First-principles data

1. Hf4Te7S in P3m1: TM electronic density of states near the Fermi level (within about 0.4 eV) 0.218 states/eV per atom
2. NaCl-type KH: CHGNet 0.3.0 (machine-learned potential) average volume per atom 23.9 Å³/atom [measured: volume = 23.15 Å³/atom (diffraction)]
3. CaLaAl2Si2 in C2/m, No. 12: HISS electronic density of states near the Fermi level (within about 0.4 eV) 0.335 states/eV per atom
4. Mg2Cu in Fddd, No. 70, v_Mg^{×} defect (site 1 of 2), in the copper-rich limit, using a cell of 36 atoms: BLYP (remark: doubtful: it includes the strain energy of another functional's geometry) formation enthalpy 0.78 eV
5. BaCa3Sr2Fe2O12 in P-4, No. 81: vdW-DF (remark: doubtful: it includes the strain energy of another functional's geometry) formation energy -2.31 eV/atom
6. Zr4CoCu3 in Pmm2, No. 25, v_Zr^{×} defect (next to 7 Cu), 32-atom supercell, referenced to the pure elements: GGA-PBEsol formation enthalpy 2.86 eV
7. MgZrN2 in R-3m, No. 166: r²SCAN elastic constant C44 100.6 GPa, ν_VRH 0.215, longitudinal wave velocity of the polycrystalline aggregate 8.436 km s⁻¹, transverse sound velocity v_t of the polycrystalline aggregate 5.080 km s⁻¹, Θ_D (elastic) 742.2 K
8. CsRbAuP in Ama2, No. 40, He_i^{×} defect, 32-atom supercell, referenced to the pure elements: r²SCAN formation enthalpy 0.57 eV